Calculated properties

According to rev-vdW-DF2, GeSn3Zn2O6 [No. 99] has a V/N of 17.0 Å³ per atom.

According to PBE, α-Ti has a V/N of 17.3 Å³ per atom. Experiment gives it a volume of 17.66 Å³/atom (diffraction).

According to PBEsol, Pd4FePt3 [No. 139] (cell parameters taken from Ni4FePt3) has a magnetization M of 0.54 μ_B/atom.

According to r2SCAN, CuIn [No. 221] has a DOS within ~0.2 eV of EF of 0.375 states/eV per atom.

According to PBE, Co3Ir [No. 25] (+3% biaxial (001) strain at constant perpendicular cell length) (remark: doubtful) has an elastic strain energy of 31.36 meV atom⁻¹.

According to GW (G0W0 from PBE), HfGeO4 [No. 65] has a calculated minimum direct band gap of 3.061 eV.

At the PET-OMAD-S (machine-learned potential) level, MgCu2VO4 [No. 187] shows a V/N of 11.1 Å³ per atom.

At the PBEsol level, SrLaAuSi3 [Amm2] (remark: doubtful: it includes the strain energy of another functional's geometry) shows a formation energy per atom of -0.71 eV atom⁻¹.

At the LDA level, rock salt SrSe shows a formation energy per atom of -2.12 eV atom⁻¹. In experiments on it, the formation enthalpy is -385.8 kJ/mol (298 K).

At the r2SCAN level, La3NbO7 [No. 63] (-1.2% [100] uniaxial strain) shows a V/N of 14.9 Å³ per atom. When unstrained La3NbO7 (Cmcm) is measured, the volume is 15.01 Å³/atom (diffraction).

At the PBEsol level, Na3Hg [No. 139] shows a DOS within ~0.2 eV of EF of 0.419 states/eV per atom and a ⟨vF⟩ of 7.994 10⁵ m/s.

According to MACE-MPA-0 (machine-learned potential), InGa5Sc2N8 [P-42m] has a formation energy per atom of -0.66 eV atom⁻¹.

At the PBE+D3(BJ) level, CdHgBr4 [No. 115] shows an effective mass of electrons of 0.29 m_e.

At the r2SCAN level, MgFBr [No. 194] (-1.2% [1-100] uniaxial strain) shows a unit-cell parameter a of 4.592 Å, a lattice constant c of 7.445 Å, a density ρ of 2.974 g/cm3, an average nearest-neighbor distance ⟨dNN⟩ of 2.125 Å, a minimum first-shell coordination distance d_min of Mg of 1.862 Å and a longest Mg bond length in the first coordination shell of 1.862 Å.

At the LDA level, HgBa2CuO4 [No. 123] (+1.5% equibiaxial strain in (001)) shows a V/N of 17.3 Å³ per atom.

According to PET-OMAD-S (machine-learned potential), TiGeSi [No. 43] (sheared by +1.2% between the [100] and [001] axes) has an elastic strain energy of 0.577 meV atom⁻¹ and a shearing stress of 1.081 GPa.

According to SevenNet-l3i5 (machine-learned potential), MgAg [No. 166] has a V/N of 19.0 Å³ per atom. When MgAg (Pm-3m) is measured, the volume is 18.00 Å³/atom (diffraction).

According to r2SCAN, PbSi3CGe3 [No. 160] (at a pressure of 6 GPa) has a V/N of 18.9 Å³ per atom.

According to PBE+D4, CdZn3O4 [No. 121] (cell parameters taken from MgZn3O4) has an effective mass of electrons of 0.08 m_e.

At the PET-MAD-S 1.6+D3(BJ) (machine-learned potential) level, AuSbV2O7 [C2] (+1.5% biaxial strain in the (001) plane) shows a V/N of 14.5 Å³ per atom.

At the PBE0@PBE level, alpha-quartz SiO2 shows a calculated minimum direct band gap of 8.615 eV. Measurements on SiO2 (P42/mnm) find an optical gap of 8.75 eV (single crystal, 290 K, optical absorption threshold).

At the WC level, BaAlBO3F2 [P-62c] (-0.75% uniaxial strain along [0001]) shows an effective mass of electrons of 0.45 m_e.

At the PBE level, pyrochlore Sb2Pb2O7 (+1% [110] uniaxial strain) shows an elastic strain energy of -1.968 meV atom⁻¹ and a uniaxial stress σ (positive in tension) of 1.834 GPa.

At the PBE level, NiCu [No. 221] (remark: doubtful: it includes the strain energy of another functional's geometry) shows a formation energy per atom of 0.12 eV atom⁻¹.

According to r2SCAN, In2Ga2AlP5 [No. 160] has a V/N of 22.4 Å³ per atom.

According to PBEsol, In6Sn [No. 12] (-1.5% equibiaxial strain in (001)) has a V/N of 25.3 Å³ per atom.

At the AM05 level, Nb3W3C4 [No. 99] (at a pressure of 2.5 GPa) shows a DOS within ~0.2 eV of EF of 0.380 states/eV per atom.

At the PBEsol level, ilmenite-type LiNbO3 [No. 148] (-0.75% equibiaxial strain in (0001)) shows a calculated minimum direct band gap of 3.961 eV. As measured, unstrained LiNbO3 (R3c) has a smallest direct gap of 4.12 eV (optical absorption).

According to PBEsol, Hf2Ag [Cmcm] has a density ρ of 13.20 g/cm3, an average nearest-neighbor distance ⟨dNN⟩ of 2.958 Å, a unit-cell parameter a of 4.186 Å, a cell length b of 13.25 Å and a lattice constant c of 4.217 Å.

At the PBE level, Ge2SSe [No. 166] (at a pressure of 2 GPa) shows a V/N of 20.6 Å³ per atom.

At the PBE level, Ta2SSe3 [P3m1] shows a DOS within ~0.2 eV of EF of 0.764 states/eV per atom.

At the SevenNet-l3i5 (machine-learned potential) level, CaCdGeP2 [No. 186] (under uniaxial strain of +2% in the [11-20] direction, other dimensions fixed) shows an elastic strain energy of 1.809 meV atom⁻¹ and a uniaxial stress σ (positive in tension) of 1.219 GPa.